GGA-PBE run on YSc2AlN4 (R3m) finished: a-axis lattice constant = 3.205 Å, lattice constant c = 31.15 Å, calculated density = 4.705 g/cm3, ⟨d_NN⟩ = 2.236 Å
PBE+U run on SrTlMnO3 (Cmce) finished: a-axis lattice constant = 5.700 Å, lattice parameter b = 11.16 Å, lattice constant c = 12.79 Å
rev-vdW-DF2 run on Al3B3N5P (Amm2) finished: a-axis lattice constant = 6.384 Å, lattice parameter b = 2.975 Å, lattice constant c = 15.64 Å, calculated density = 2.398 g/cm3, ⟨d_NN⟩ = 1.613 Å
rev-vdW-DF2 run on Tl2ClI (Amm2) finished: a-axis lattice constant = 5.022 Å, lattice parameter b = 4.525 Å, lattice constant c = 12.51 Å, calculated density = 6.674 g/cm3, ⟨d_NN⟩ = 3.137 Å, distance from iodine to the closest atom in its first coordination shell = 3.304 Å
GGA-PBEsol run on Y3ReB7 (Cmcm), -1.6% biaxial strain in the (001) plane finished: a-axis lattice constant = 3.445 Å, lattice parameter b = 15.44 Å, lattice constant c = 9.375 Å, calculated density = 7.041 g/cm3, ⟨d_NN⟩ = 2.063 Å, distance from boron to the closest atom in its first coordination shell = 1.768 Å; vs expt.: Y3ReB7 (Cmcm): a = 3.525, b = 15.8, c = 9.366 Å (diffraction, on the paper's own axes)
GGA-PBE run on RuNiCu (Fmm2) finished: a-axis lattice constant = 2.728 Å, lattice parameter b = 4.297 Å, lattice constant c = 12.88 Å, calculated density = 9.825 g/cm3, ⟨d_NN⟩ = 2.488 Å, distance from ruthenium to the closest atom in its first coordination shell = 2.521 Å
GGA-PBEsol run on Ba2ZrTiO6 (Amm2), +2% biaxial strain in the (001) plane finished: a-axis lattice constant = 8.249 Å, lattice parameter b = 5.967 Å, lattice constant c = 5.812 Å, calculated density = 5.917 g/cm3, ⟨d_NN⟩ = 2.133 Å, distance from oxygen to the closest atom in its first coordination shell = 1.845 Å
DFT-LDA run on In5AlPSb5 (Cm), +2% uniaxial strain along [100] finished: a-axis lattice constant = 19.76 Å, lattice parameter b = 4.427 Å, lattice constant c = 8.865 Å, calculated density = 5.462 g/cm3, ⟨d_NN⟩ = 2.672 Å, distance from phosphorus to the closest atom in its first coordination shell = 2.561 Å